Curie-Weiss temperature: theory against experiment

perovskite TlMnF3: calculated: r²SCAN+U -106 K; r²SCAN+U fit to orders -106 K | experiment: -138 K (cubic perovskite, magnetic susceptibility); -125 K (cubic)
CuAs2O4 (P42/mbc): calculated: r²SCAN 37 K | experiment: 39 K (from the magnetic susceptibility, on randomly oriented crystals)
kotoite-type Ni3(BO3)2: calculated: r²SCAN+U 2.5 K | experiment: -5 K (kotoite, polycrystal, magnetic susceptibility)
NaCrSe2 (R-3m): calculated: r²SCAN 232 K | experiment: 130 K
α-Cu(IO3)2: calculated: r²SCAN 1.8 K | experiment: -2.5 K (fitted from 8 to 300 K, by magnetic susceptibility, on a powder)
spinel CoCr2O4 (Fd-3m): calculated: r²SCAN -366 K | experiment: -600 K (on a bulk sample); -650 K (spinel)
Ca2Fe2O5 (Pnma): calculated: r²SCAN -1000 K | experiment: -615 K
CdCl2-type NiCl2: calculated: r²SCAN+U+rVV10 fit to orders 64 K; r²SCAN+U+rVV10 64 K | experiment: 67 K (Curie-Weiss fit above about 138 K); 68 K (hexagonal); 68.2 K (Curie-Weiss fit above about 140 K, magnetic susceptibility); 70 K (fit to data below 220 K, magnetic susceptibility)